At the r2SCAN+D3(BJ) level, CdSnO2 (space group Pmm2) (at 4 GPa) shows a hole effective mass (harmonic mean over directions) of 0.378 m_0. At the PBEsol level, Mn2PdAl3 (space group P4/mmm) (spins ferromagnetic) shows a lattice parameter a of 2.794 angstrom, a unit-cell edge length c of 10.10 angstrom, a ρ of 6.265 g cm⁻³ and an average distance from each atom to its closest neighbor of 2.580 angstrom. According to HSE06, 10H-SiC (space group P3m1) has a lattice parameter a of 3.071 angstrom, a unit-cell edge length c of 25.12 angstrom, a ρ of 3.244 g cm⁻³ and an average distance from each atom to its closest neighbor of 1.880 angstrom. Experiment gives it a = 3.08, c = 25.18 Å (10H). Experiment gives SiC (phase not stated) a density of 3200 kg/m³ (filament). According to r²SCAN, dicobalt boride (space group I4/mcm) (FM ordering) (remark: doubtful) has an atomic volume of 8.7 Å3/atom. Experimentally, Co2B (I4/mcm) has a volume of 8.85 Å³/atom (diffraction). According to PET-MAD-S 1.6 (machine-learned potential), CsMgZn3As3 (space group Pmm2) has a lowest ω$_{opt}$(Γ) (< 0 if imaginary) of 47.00 cm^-1. At the HSE06 level, Nb$_2$MnIr$_2$NiAl$_2$ (space group P-4m2) shows an atomic volume of 14.1 Å3/atom. At the EAM (force field) level, Ta$_3$W$_2$Mo$_3$ (space group Pmmm) (remark: without LO-TO splitting) shows a highest-frequency Γ mode without LO–TO splitting of 239 cm^-1. According to MS-PBEl, EuCo$_4$As$_3$ (space group P4/mmm) (keeping the EuCo$_4$P$_3$ lattice) has a magnetization M of 0.88 μB/atom. According to PBEsol, Ru3Ir3Co (space group Cm) (spins parallel) has a magnetization M of 0.23 μB/atom. According to HSE12s, PuIr3B2 (space group P6/mmm) (+2.4% biaxial strain in the (0001) plane, other dimensions held) has a magnetization M of 0.94 μB/atom. According to HSEsol, LuFeNO (space group P4/mmm) has an atomic volume of 11.8 Å3/atom. According to AM05, Co3CuAl4 (space group P4/mmm) has a DOS within ~0.2 eV of E$_F$ of 0.391 states/eV per atom. According to HSE06+D3, niobium pentoxide (space group P-1) (at 8 GPa) has a theoretical direct band gap of 3.780 eV and a hole effective mass (harmonic mean over directions) of 1.024 m_0. When Nb2O5 (orthorhombic, Pbam) at ambient pressure is measured, the band gap is 3.5 eV. According to PET-OMAD-S (machine-learned potential), Nb$_6$MoRu (space group I4/mmm) (strained +3.6% in shear between [110] and [001]) has an energy relative to the unstrained structure of 2.952 meV/atom and a shear stress σ$_s$ of 1.596 GPa. At the rev-vdW-DF2 level, ZrTeHI (space group R3m) shows a compression modulus of 36 GPa. At the PBEsol level, Sn$_6$S$_2$SeTe$_3$ (space group Pmmm) shows a formation energy from the elements of -0.30 eV per atom. According to r2SCAN+D3(BJ), InGa$_4$AlN$_6$ (space group Pmm2) has a hole effective mass (harmonic mean over directions) of 0.476 m_0. According to SevenNet-l3i5 (machine-learned potential), MgSn3S4 (space group R-3m) has a compression modulus of 56 GPa. According to PBEsol+DMFT, CuCr$_5$Se$_8$ (space group F-43m) has a largest lasting magnetic moment of any d shell in the paramagnetic regime of 3.826 μB and a largest instantaneous d-electron local moment of 3.997 μB. According to rev-vdW-DF2, selenium disulfide (space group P-3m1) has a lattice parameter a of 3.568 angstrom, a unit-cell edge length c of 5.703 angstrom, a ρ of 3.779 g cm⁻³ and an average distance from each atom to its closest neighbor of 2.539 angstrom. According to WC, Al4B3Sb7 (space group Imm2) (remark: doubtful: it includes the strain energy of another functional's geometry) has a formation energy from the elements of 0.19 eV per atom. At the PBEsol level, SrCaZnP$_2$ (space group Cmc2$_1$) shows a formation energy from the elements of -1.01 eV per atom. At the vdW-DF-cx level, Ba$_2$SrI$_6$ (space group P-62m) shows an atomic volume of 39.1 Å3/atom. According to optB88-vdW, La$_2$CoPtC (space group P4/mmm) has an atomic volume of 20.3 Å3/atom.